Simulation summary

## TaWS3Se (space group P3m1)
PBE+D3(BJ) results
lattice constant a: 3.256 Å
lattice constant c: 12.24 Å
density: 7.980 g/cm³
mean distance to the nearest neighbour: 2.457 Å

## MgZn3O4 (space group Cm, no. 8)
PBE+D3 results
remark: doubtful: it includes the strain energy of another functional's geometry
formation energy: -1.75 eV/atom

## CrPtO2 (space group C2/m, no. 12), biaxially strained by -2% in the (010) plane
GGA-PBEsol results
remark: doubtful: the result may have an error that comes from the set-up or the analysis
largest spin moment on one atom: 2.130 μB

## B4N3P (space group Amm2, no. 38)
PET-OMat-S (machine-learned potential) results
bulk modulus: 266 GPa

## hcp magnesium, P = 2 GPa
GGA-PBE results
lowest optical phonon at the zone centre (negative if imaginary): 165.0 cm⁻¹

## Nb6CN2 (space group P-31c)
MACE-MPA-0 (machine-learned potential) results
bulk modulus: 252 GPa

## BaSc2HfO6 (space group I-42m)
GGA-PBEsol results
electron effective mass: 0.72 m_e

## Li4NaF5 (space group I4/mmm, no. 139)
GGA-PBEsol results
formation energy: -2.86 eV/atom

## VSnTe4 (space group P-3m1)
PBE+D3(BJ) results
volume: 27.2 Å³/atom

## TiSiC2 (space group P3m1, no. 156), biaxially strained by +1.5% in the (0001) plane
GGA-PBEsol results
electron effective mass: 0.86 m_e

## rock-salt zirconium nitride, P = 2 GPa
TPSS results
density of states within about 0.2 eV of the Fermi level: 0.333 states/eV per atom
mean Fermi velocity: 10.20 10⁵ m/s

## HfVPtTe6 (space group P3m1), +1.5% biaxial strain in the (0001) plane
PBE+D3(BJ) results
strain normal to the (0001) plane: -1.201 %

## InGa3AlNAs4 (space group Cm)
r²SCAN results
mean distance from the N site to its 4 nearest neighbours: 2.074 Å

## GeS (germanium monosulfide) (space group P63/mmc, no. 194)
MACE-MPA-0 (machine-learned potential) results
remark: doubtful: it includes the strain energy of another functional's geometry
energy relative to the Cmcm structure: 60.68 meV/atom

## Cd2HgS3 (space group I-4m2, no. 119), biaxially strained by -1% in the (001) plane
HSE06@PBE results
remark: doubtful: the k-mesh, or the interpolation on it, may be too coarse
calculated band gap: 1.39 eV

## CuAlAsBr (space group I212121, no. 24), biaxially strained by -0.8% in the (001) plane
GGA-PBE results
calculated smallest direct gap: 1.197 eV

## Li8ZrO6 (space group R-3, no. 148), [11-20], [1-100] shear strain component = +1.8%
GGA-PBEsol results
calculated band gap: 4.95 eV

## fluorite CdF2 (space group Fm-3m), -3% uniaxial strain along [110]
vdW-DF-C09 results
volume: 13.1 Å³/atom
experimental value: unstrained CdF2 (Fm-3m): volume = 13.03 Å³/atom (diffraction)

## Pb5S4Se (space group I4/mmm, no. 139)
HSE results
calculated band gap: 0.51 eV

## WVSe4 (space group Cmmm, no. 65)
GGA-PBE results
density of states at the Fermi level: 0.904 states/eV per atom
spin polarisation near the Fermi level: 15.50 %

## Nb2Mo2Se7Te (space group Pm, no. 6)
PBE+D3(BJ) results
density: 6.978 g/cm³
mean distance to the nearest neighbour: 2.571 Å
lattice constant a: 5.844 Å
lattice constant b: 3.330 Å
lattice constant c: 12.94 Å
β of the conventional cell: 90.09 °

## AgCuAl2 (space group P2/m), -1.2% biaxial strain in the (001) plane
r²SCAN results
volume: 14.8 Å³/atom

## CoGe (cobalt monogermanide) (space group Pm-3m, no. 221), fixed CoFe cell
WC results
density of states within about 0.2 eV of the Fermi level: 0.872 states/eV per atom
mean Fermi velocity: 2.824 10⁵ m/s
spin polarisation near the Fermi level: -51.66 %
largest spin moment on one atom: 0.535 μB

## rutile titanium dioxide (space group P42/mnm, no. 136)
GGA-PBEsol results
formation energy: -3.09 eV/atom
experimental value: formation enthalpy = -218 kcal/mol (rutile, 298 K)